Formula  Space group  Case  Functional  Result  experimental value
zinc blende aluminum antimonide  -  -  r²SCAN  GH 32.48 GPa; Young's modulus E in the Hill approximation 81.59 GPa; c11 86.06 GPa; c12 40.54 GPa; c44 41.23 GPa  shear modulus 31.9 GPa, Young's modulus 83 GPa (polycrystal, 298 K), C11 89.4 GPa (cubic ZnS structure), C12 44.27 GPa (single crystal, 300 K), C44 41.5 GPa (single crystal, 298 K, adiabatic)
SnZrSrBaO6  Pmmm  -  rigid-ion Morse (force field)  GH 95.18 GPa; Young's modulus E in the Hill approximation 239.8 GPa  -
ZnCaO2  P3m1  at 0.5 GPa  CHGNet 0.3.0 (machine-learned potential)  GH 23.32 GPa; Young's modulus E in the Hill approximation 64.73 GPa; c11 130.8 GPa; c12 74.21 GPa; c13 83.03 GPa; c33 123.1 GPa  -
hexagonal diamond tin  P6_3/mmc  -  AM05  GH 23.93 GPa; Young's modulus E in the Hill approximation 60.07 GPa; c11 76.86 GPa; c12 27.32 GPa; c13 18.35 GPa; c33 86.20 GPa  Sn (I41/amd): Young's modulus 55 GPa (polycrystal, rolled); Sn (β (tetragonal), I41/amd): shear modulus 20.6 GPa
Na3As  P63/mmc  -  PET-OMAD-S (machine-learned potential)  GH 13.91 GPa; Young's modulus E in the Hill approximation 34.60 GPa; c11 45.87 GPa; c12 17.51 GPa; c13 5.91 GPa; c33 52.44 GPa  -
PdNi3  Pmmn  -  SevenNet-l3i5 (machine-learned potential)  GH 53.33 GPa; Young's modulus E in the Hill approximation 146.4 GPa; relative energy E_rel (reference: Fm-3m structure) -82.01 meV/atom; νH 0.373; longitudinal wave speed cL in a polycrystal 5.206 km s⁻¹; shear sound speed (polycrystalline) 2.343 km s⁻¹  -
cesium tellurium chloride  Fm-3m  -  MACE-MPA-0 (machine-learned potential)  GH 5.37 GPa; Young's modulus E in the Hill approximation 13.23 GPa; c11 16.13 GPa; c12 4.30 GPa; c44 5.03 GPa; νH 0.233  -
AlPO4  I-4  -  PBE  GH 24.03 GPa; Young's modulus E in the Hill approximation 52.02 GPa; c11 66.34 GPa; c12 -26.13 GPa; c13 14.04 GPa  AlPO4 (α-quartz type, P3121): shear modulus 33.02 GPa (298 K, Hill average from single-crystal constants, ultrasonic pulse)